Simulation summary

We ran DFT (r2SCAN) on AlGa₂B₅N₈ [Pm] and found that its calculated max. energy gap near E_F is 4.290 eV and its calculated energy separation between the highest filled and lowest empty states is 4.290 eV. We ran DFT (r2SCAN) on the In₃Ag₂(110) surface [C2/m] (9.0 Å film) and found that its surface energy γ is 0.48 J/m^2. When Zn₄CdO₅ [I4/mmm] is calculated with DFT (r2SCAN), the atomic volume is 10.6 A^3/atom. When Hg substituting for Au in Pd3AuBi6Sb2 [R-3] (1 in 4) is calculated with r²SCAN+SOC, the substitutional energy is 0.46 eV. When rhenium replacing ruthenium in CsCl-type AlRu (1 in 16) is calculated with rVV10, the density of states N(E) averaged over approximately E_F ± 0.4 eV is 0.731 states/eV per atom. When a neutral gallium antisite on the ruthenium site in GaCoRuTa [F-43m] (32-atom cell) is calculated with r²SCAN+rVV10, the density of states N(E) averaged over approximately E_F ± 0.4 eV is 0.347 states/eV per atom, the spin polarization ratio near the Fermi energy is 76.81 %, the total magnetic moment per cell is 9.004 Bohr magnetons and the maximum local spin moment is 1.318 Bohr magnetons. When CuPdAsO [P4/nmm] is calculated with DFT (r2SCAN), the density of states N(E) averaged over approximately E_F ± 0.4 eV is 0.541 states/eV per atom. When the GaMnMg₂N₄(110) surface [Pmn2₁] (8.5 Å film) is calculated with WC (remark: doubtful: it includes the strain energy of another functional's geometry), the surface energy γ is 1.39 J/m^2. We ran r²SCAN+SOC on GaPtSi [F-43m] and found that its density of states N(E) averaged over approximately E_F ± 0.4 eV is 0.308 states/eV per atom. We ran DFT (PBEsol) on silver replacing iridium (12-fold site) in Ir₃HfY₂ [P4/mmm] (1 in 27) and found that its substitutional energy is 0.89 eV. We ran HSE12 on the NiPtF₂(11-20) surface [R-3m] (7.0 Å film) (remark: doubtful: this k-mesh is coarse for a metal) and found that its vacuum work function is 4.38 eV. We ran r²SCAN+rVV10 on bromine replacing selenium (site 2 of 2) in Pb₆SSe₂Te₃ [P3m1] (1 in 8) (remark: doubtful) and found that its substitutional energy is -0.16 eV. We ran BEEF-vdW on IrHfGe [Pnma] and found that its calculated band gap E_g is 0.00 eV. In the lab, it shows a band gap of 0 eV (a metal, no gap). We ran hybrid DFT (HSE06) on a neutral Ru vacancy (site 4 of 4) in Ru4IrNiAl6 [P4mm] (48-atom cell, from the pure elements) (remark: doubtful: it includes the strain energy of another functional's geometry) and found that its defect formation enthalpy ΔH_f is 1.71 eV. We ran SevenNet-l3i5 (machine-learned potential) on the AgNiCaGe(100) surface [P4/nmm] (3.9 Å film) and found that its surface energy γ is 0.69 J/m^2. We ran DFT (PBEsol) on zinc replacing niobium in rhombohedral NbKO₃ [R3m] (1 in 7) (remark: doubtful) and found that its substitutional energy is 10.19 eV. We ran r²SCAN+D3(BJ)+SOC on the Cu₃SrGe₂(100) surface [C2/m] (14.2 Å film) and found that its vacuum work function is 3.62 eV. We ran DFT (PBEsol) on In substituting for Pd in BaLa2PdO5 [P4/mbm] (1 in 4) and found that its substitutional energy is 1.32 eV. We ran r²SCAN+rVV10 on Ta substituting for Ru in Ru2B3 [P63/mmc] (1 in 16) and found that its substitutional energy is 0.42 eV. We ran DFT (r2SCAN) on hexagonal PdTe and found that its unit-cell parameter a is 4.185 Å, its c lattice constant is 5.735 Å, its mass per unit volume is 8.935 g/cc, its mean nearest-neighbour distance is 2.810 Å and its average bond length from Te to its 6 closest atoms is 2.810 Å. Measurements on it find a = 4.152, c = 5.67 Å (NiAs type) and a density of 9.18 g/cm³ (kotulskite, nickeline type). We ran hybrid DFT (HSE06) on antimony replacing silicon in Co₇Si [Fm-3m] (1 in 4) (remark: doubtful: it includes the strain energy of another functional's geometry) and found that its substitutional energy is 1.02 eV. We ran BEEF-vdW on a neutral sulfur monovacancy (site 6 of 7) in Mo₂Nb₂S₇Se [Pm] (24-atom cell, from the pure elements) (remark: doubtful: it includes the strain energy of another functional's geometry) and found that its defect formation enthalpy ΔH_f is 2.74 eV. We ran DFT-LDA on the Pd₂ScY(110) surface [P4/mmm] (7.1 Å film) (remark: doubtful) and found that its density of states N(E) averaged over approximately E_F ± 0.2 eV is 0.603 states/eV per atom. We ran PET-OMat-S (machine-learned potential) on the AlZnNi₄(100) surface [C2/m] (11.5 Å film) and found that its surface energy γ is 2.10 J/m^2.